Calculated properties

compound, space group, case, theory, remark, V/N [Å3/atom], lab value
rocksalt NaBr, -, -, PBEsol, -, 26, "volume 26.65 Å³/atom (305 K, diffraction)"
O6 Ru1 Sr2 Ti1, P4/mmm, (100)-plane biaxial strain: +3.6%, PBEsol, doubtful, 12, -
ordered TaSi0.5Ge0.5, Immm, -, r²SCAN, -, 16, -
Al7 Ni1 Pt2 Ru4, P4mm, -2.4% [110] uniaxial strain, MACE-MPA-0 (machine-learned potential), -, 13, -
Fe5Ni, P-3m1, -, PBE, -, 12, -
CuPt-ordered In0.5Ga0.5As, -, (0001)-plane biaxial strain: -1.2%, LDA, -, 24, -
Si4 Ta1 W1, C2/m, -3% [100] uniaxial strain, SevenNet-l3i5 (machine-learned potential), -, 14, -
ordered Sb2S1.5Te1.5, C2/m, (100)-plane biaxial strain: +1.5%, PBE+D3(BJ), -, 29, -
Cu2 Fe1 Mn1 O4, C2/c, -, PBE+U, -, 11, -
C1 Cr1 Nb1 Si1, R3m, (0001)-plane biaxial strain: -2%, PBEsol, -, 12, -
ThIrIn, P-62m, -, MACE-MPA-0 (machine-learned potential), -, 23, -
ordered InTe0.5Se0.5, P4/mmm, -, LDA, -, 25, -